Calculated properties

Compound; Space group; System; Method; Remark; Result; expt.
CoPd; P-6m2; -; DFT (PBEsol); -; volume 13 Å³/atom; -
trigonal Ti2YScO6; P3m1, #156; -; DFT (PBE); -; volume 11 Å³/atom; -
orthorhombic ordered Sn0.2Si0.3Ge0.5; Imm2, #44; -; DFT-LDA; without LO-TO splitting; highest zone-center phonon frequency 400 cm-1; -
zinc-blende ZnS; -; -; CHGNet 0.3.0 (machine-learned potential); -; volume 20 Å³/atom; volume 19.84 Å³/atom (diffraction)
rhombohedral ordered In0.75Al0.25P0.5Sb0.5; R3m, #160; -; DFT (PBEsol); -; bulk modulus 54 GPa; -
TaRuCoNi; F-43m; -; DFT (PBEsol); doubtful; spin polarisation near the Fermi level -74.88 %; -
pyrite-type platinum diantimonide; -; -; r2SCAN meta-GGA; -; volume 23 Å³/atom; volume 22.28 Å³/atom (diffraction)
Ag5InSnSb; Pmm2; -; DFT (PBEsol); -; volume 19 Å³/atom; -
trigonal ordered In0.5Al0.5N; P3m1, #156; -; DFT (PBEsol); -; hole mass (harmonic mean over directions) 0.401 m_e; -
AsSbSeTe2; Imm2; -; SCAN; doubtful: it includes the strain energy of another functional's geometry; formation energy 0.1 eV/atom; -
tetragonal Pb4SnS3Te2; I4mm, #107; +1% [110] uniaxial strain; PET-MAD-S 1.6 (machine-learned potential); -; volume 30 Å³/atom; -
hexagonal LaOs3Si2; P6/mmm, #191; -; PET-OMat-S (machine-learned potential); without LO-TO splitting; highest zone-center phonon frequency 427 cm-1; -
tetragonal HfSi4C5; I-4m2, #119; -; GFN1-xTB (tight binding); -; calculated smallest direct gap 1.083 eV; -
ZrNb3C2N2; P-3m1; P-3m1 order with 12% unlike pairs; LAK; doubtful: it includes the strain energy of another functional's geometry; energy relative to the P3m1 order 23.18 meV/atom; -
orthorhombic InGa2As2Sb; Imm2, #44; ε_biax = +2% in the (001) plane, all other strains zero; DFT-LDA; -; calculated band gap 0.0 eV; -
rhombohedral tin arsenide; R3m, #160; constrained to the BiAs lattice; BLYP; doubtful: it relaxed to a cell whose proportions differ from the given one's by over 8%; "density of states within about 0.2 eV of the Fermi level 0.681 states/eV per atom; mean Fermi velocity 5.547 10⁵ m/s"; -
BiSbTa2O4S4; -; 2D sheet; LAK; -; mean electron effective mass 0.59 m_e; -
InTaO4; Cmmm; -2% biaxial strain in the (100) plane; DFT (PBE); -; "lowest optical phonon at the zone centre (negative if imaginary) 80.07 cm⁻¹; mean electronic relative permittivity 4.981; long-wavelength refractive index (mean over directions) 2.232"; -
trigonal Si3Ge2Sn; P3m1, #156; +1.2% isotropic strain within the (10-10) plane; LAK; -; density of states within about 0.2 eV of the Fermi level 0.026 states/eV per atom; -
monoclinic PtNiGeSi; Pm, #6; -; DFT (PBEsol); -; formation energy -0.5 eV/atom; -
rock-salt sodium iodide; -; -; r2SCAN meta-GGA; -; volume 34 Å³/atom; volume 33.90 Å³/atom (diffraction)
h-BN; P63/mmc; +0.8% uniaxial strain along [1-100]; GFN1-xTB (tight binding); -; volume 9 Å³/atom; unstrained BN (P63/mmc): volume 9.04 Å³/atom (diffraction)
tetragonal Rb2Sn2O5; P4/mmm, #123; uniaxial strain ∥ [100]: +2.4%, transverse dimensions constant; DFT (PBE); -; "energy relative to the unstrained cell 4.237 meV/atom; uniaxial stress, positive in tension 3.457 GPa"; -
Ba2ZrTiO6; P4/mmm; started as P4/mmm; SevenNet-l3i5+D3(BJ) (machine-learned potential); -; volume 14 Å³/atom; -
monoclinic W3VS2Se6; Pm, #6; -; PBE+D3(BJ); -; formation energy -0.7 eV/atom; -
rock-salt ZnTe; Fm-3m; -; DFT-LDA; -; "elastic constant C44 21.57 GPa; Poisson's ratio (Hill average) 0.324; longitudinal speed of sound in a polycrystal 3.849 km/s; transverse speed of sound in a polycrystal 1.962 km/s; elastic Debye temperature 232.5 K"; "ZnTe (F-43m): Poisson's ratio 0.31, longitudinal speed of sound 3.8 km/s (298 K); ZnTe (zincblende, F-43m): Debye temperature 223 K (from elastic constants, low-temperature limit)"
Ga4Al2P5As; Pmm2; at 3 GPa; DFT (PBEsol); -; "lattice constant a 3.836 Å; lattice constant b 3.837 Å; lattice constant c 16.26 Å; density 3.904 g/cm³; mean distance to the nearest neighbour 2.343 Å; shortest distance from Ga to its first shell of neighbours 2.336 Å"; -
tetragonal CoRh4Al5; P4/m, #83; -; DFT (PBEsol); -; "lattice constant a 6.578 Å; lattice constant c 2.952 Å; density 7.870 g/cm³; mean distance to the nearest neighbour 2.523 Å; shortest distance from Co to its first shell of neighbours 2.493 Å; longest distance from Co to its first shell of neighbours 2.493 Å"; -
Ge2CO6; C2; on the lattice of Si2CO6; DFT (PBEsol); -; "shear modulus (Hill average) 35.60 GPa; Young's modulus (Hill average) 95.54 GPa; Poisson's ratio (Hill average) 0.342; longitudinal speed of sound in a polycrystal 5.721 km/s; transverse speed of sound in a polycrystal 2.804 km/s"; -
FeCoPdNi; Pmmm; -1.5% biaxial strain in the (100) plane; DFT (PBE); doubtful; mean Fermi velocity 3.598 10⁵ m/s; -
Mg3Cd4HgSe8; Pm; -; revPBE; -; calculated smallest direct gap 1.077 eV; -
triclinic ordered Sn0.75Ge0.75Si1.5N4; P1, #1; -; SCAN; -; calculated band gap 3.0 eV; -